* V2O5 in I4/mmm: r²SCAN density 2.845 g/cm³, mean distance to the nearest neighbour 1.775 Å, lattice constant a 4.933 Å, lattice constant c 8.726 Å, mean distance from the V site to its 5 nearest neighbours 1.787 Å; vs expt.: V2O5 (orthorhombic, Pmmn): density = 3.36 g/cm³
* scandium aluminum indium nitride (Sc₃Al₂InN₆) in #157: PBEsol density 4.146 g/cm³, mean distance to the nearest neighbour 1.978 Å, lattice constant a 5.897 Å, lattice constant c 5.156 Å, mean distance from the Sc site to its 4 nearest neighbours 2.067 Å
* magnesium scandium aluminum oxide (Mg₂ScAl₃O₈) in #166: PBEsol density 3.551 g/cm³, mean distance to the nearest neighbour 1.944 Å, lattice constant a 5.794 Å, lattice constant c 14.60 Å, mean distance from the Mg site to its 4 nearest neighbours 1.973 Å
* sinoite (disilicon dinitride oxide): PBEsol density 2.779 g/cm³, mean distance to the nearest neighbour 1.669 Å, lattice constant a 8.921 Å, lattice constant b 5.518 Å, lattice constant c 4.865 Å, mean distance from the Si site to its 4 nearest neighbours 1.705 Å; vs expt.: density = 2.84 g/cm³ (sinoite, calculated density), a = 8.843, b = 5.473, c = 4.835 Å (on the paper's own axes)
* CoNi3Si2 in P-3m1: PBE density 7.395 g/cm³, mean distance to the nearest neighbour 2.333 Å, lattice constant a 3.890 Å, lattice constant c 4.988 Å, mean distance from the Co site to its 14 nearest neighbours 2.552 Å
* NaCsNbSe2 in P3m1: PBE density 4.524 g/cm³, mean distance to the nearest neighbour 2.873 Å, lattice constant a 3.840 Å, lattice constant c 11.70 Å, mean distance from the Cs site to its 3 nearest neighbours 3.343 Å
* thallium monosulfide in #140: r²SCAN density 7.844 g/cm³, mean distance to the nearest neighbour 2.826 Å, lattice constant a 12.27 Å, lattice constant c 5.317 Å, mean distance from the S site to its first shell of neighbours 2.538 Å; vs expt.: TlS (tetragonal, I4/mcm): density = 7.62 g/cm³
* Nb₄CN₃ in #221: PBEsol density 8.325 g/cm³, mean distance to the nearest neighbour 2.198 Å, lattice constant a 4.395 Å, mean distance from the Nb site to its 6 nearest neighbours 2.198 Å
* scandium aluminum nitride (Sc₃Al₂N₅) in #139: PBEsol density 4.210 g/cm³, mean distance to the nearest neighbour 2.111 Å, lattice constant a 3.076 Å, lattice constant c 21.59 Å, mean distance from the Al site to its 6 nearest neighbours 2.153 Å
* silver telluride in #139: PBEsol density 8.019 g/cm³, mean distance to the nearest neighbour 2.853 Å, lattice constant a 4.804 Å, lattice constant c 6.162 Å, shortest distance from Ag to another atom 2.853 Å; vs expt.: Ag2Te (hessite, P21/c): density = 8.405 g/cm³ (X-ray density)
* Ge3C5 in P-43m: PBEsol density 5.653 g/cm³, mean distance to the nearest neighbour 1.770 Å, lattice constant a 4.338 Å, mean distance from the Ge site to its 4 nearest neighbours 1.966 Å
* B1 hafnium carbide, biaxial ε_∥ = -1%, (110) plane: PBEsol density 13.15 g/cm³, mean distance to the nearest neighbour 2.279 Å, shortest distance from C to its first shell of neighbours 2.279 Å, longest distance from C to its first shell of neighbours 2.297 Å, strain normal to the (110) plane 0.543 %; vs expt.: unstrained HfC (NaCl type, Fm-3m): density = 12.67 g/cm³ (X-ray density)
* Li2AgIn in Fm-3m: PBEsol density 5.981 g/cm³, mean distance to the nearest neighbour 2.773 Å, lattice constant a 6.405 Å, mean distance from the In site to its 8 nearest neighbours 2.773 Å
* zirconium titanium sulfide (Zr₂TiS₆) in #164: PBE density 4.205 g/cm³, mean distance to the nearest neighbour 2.527 Å, lattice constant a 4.673 Å, lattice constant c 8.827 Å, mean distance from the S site to its first shell of neighbours 2.898 Å
* BiPSeTe₂ in #160: PBE+D3(BJ) density 7.045 g/cm³, mean distance to the nearest neighbour 2.864 Å, lattice constant a 4.047 Å, lattice constant c 28.62 Å, mean distance from the P site to its 6 nearest neighbours 2.765 Å
* titanium tantalum oxide (TiTaO₄) in #115: PBEsol density 8.053 g/cm³, mean distance to the nearest neighbour 1.976 Å, lattice constant a 3.459 Å, lattice constant c 5.047 Å, mean distance from the Ti site to its 4 nearest neighbours 1.987 Å
* PdIn in Pm-3m: PBE (remark: doubtful) density 10.23 g/cm³
* LaMnSbO in P4/nmm: PBE (remark: not the ground state) density 6.490 g/cm³, mean distance to the nearest neighbour 2.544 Å, lattice constant a 4.211 Å, lattice constant c 9.571 Å, mean distance from the Mn site to its 8 nearest neighbours 2.830 Å; vs expt.: a = 4.242, c = 9.557 Å (quoted from Nientiedt et al. 1997)
* Ru4SiGe in P-6m2: PBE density 10.09 g/cm³, mean distance to the nearest neighbour 2.507 Å, lattice constant a 4.255 Å, lattice constant c 5.299 Å, mean distance from the Ru site to its first shell of neighbours 2.728 Å
* Co3TlN in Pm-3m, spins alternating (111) planes: PBE density 11.29 g/cm³, mean distance to the nearest neighbour 2.096 Å
* TiPtS₂Se₂ in #10: PBE+D3(BJ) density 6.521 g/cm³, mean distance to the nearest neighbour 2.456 Å, lattice constant a 5.680 Å, lattice constant b 3.544 Å, lattice constant c 5.898 Å, β of the conventional cell 94.19 °
* Pb₂SSe in #12: LDA density 8.280 g/cm³, mean distance to the nearest neighbour 2.956 Å
* Fe₃TeO₆ in #146: r²SCAN density 5.779 g/cm³, mean distance to the nearest neighbour 1.990 Å, lattice constant a 5.317 Å, lattice constant c 13.77 Å
* hafnium molybdenum nitride (HfMoN₂) in #187: PBEsol density 10.18 g/cm³, mean distance to the nearest neighbour 2.081 Å, lattice constant a 3.604 Å, lattice constant c 4.389 Å
* tantalum silicide (TaSi) in #65: PBE density 10.96 g/cm³, mean distance to the nearest neighbour 2.597 Å, lattice constant a 3.561 Å, lattice constant b 4.702 Å, lattice constant c 3.782 Å, mean distance from the Ta site to its 12 nearest neighbours 2.854 Å
* cubic NaTaO3 in Pm-3m, +1% biaxial strain in the (001) plane: LDA density 6.803 g/cm³, mean distance to the nearest neighbour 2.132 Å, shortest distance from Na to its first shell of neighbours 2.785 Å, longest distance from Na to its first shell of neighbours 2.803 Å, strain normal to the (001) plane -0.295 %; vs expt.: unstrained NaTaO3 (perovskite type, Pnma): density = 7.119 g/cm³ (X-ray cell volume)
* Co₃Cu₄Ga intermetallic in #156: PBEsol density 9.087 g/cm³, mean distance to the nearest neighbour 2.482 Å, lattice constant a 2.530 Å, lattice constant c 16.50 Å, mean distance from the Ga site to its 12 nearest neighbours 2.576 Å
* SbVCl₄I₄ in #47: PBE+D3(BJ) density 4.517 g/cm³, mean distance to the nearest neighbour 2.559 Å, lattice constant a 3.960 Å, lattice constant b 8.109 Å, lattice constant c 9.412 Å, mean distance from the V site to its 2 nearest neighbours 2.232 Å
* rock-salt boron nitride: PBEsol density 3.898 g/cm³, mean distance to the nearest neighbour 1.742 Å, lattice constant a 3.484 Å, mean distance from the B site to its 6 nearest neighbours 1.742 Å; vs expt.: BN (c-BN, F-43m): density = 3.487 g/cm³ (298 K)
* tungsten molybdenum sulfide (WMoS₄) in #187: rev-vdW-DF2 density 6.304 g/cm³, mean distance to the nearest neighbour 2.413 Å, lattice constant a 3.169 Å, lattice constant c 12.36 Å, mean distance from the S site to its 3 nearest neighbours 2.413 Å
* Ag5PdSn2 in Pmm2: r²SCAN density 10.04 g/cm³, mean distance to the nearest neighbour 2.880 Å, lattice constant a 4.764 Å, lattice constant b 5.868 Å, lattice constant c 5.223 Å, mean distance from the Pd site to its 12 nearest neighbours 2.946 Å
* platinum bismuth antimonide (Pt₂Bi₃Sb) in #4: PBEsol density 12.82 g/cm³, mean distance to the nearest neighbour 2.724 Å, lattice constant a 6.656 Å, lattice constant b 6.659 Å, lattice constant c 6.660 Å, β of the conventional cell 91.49 °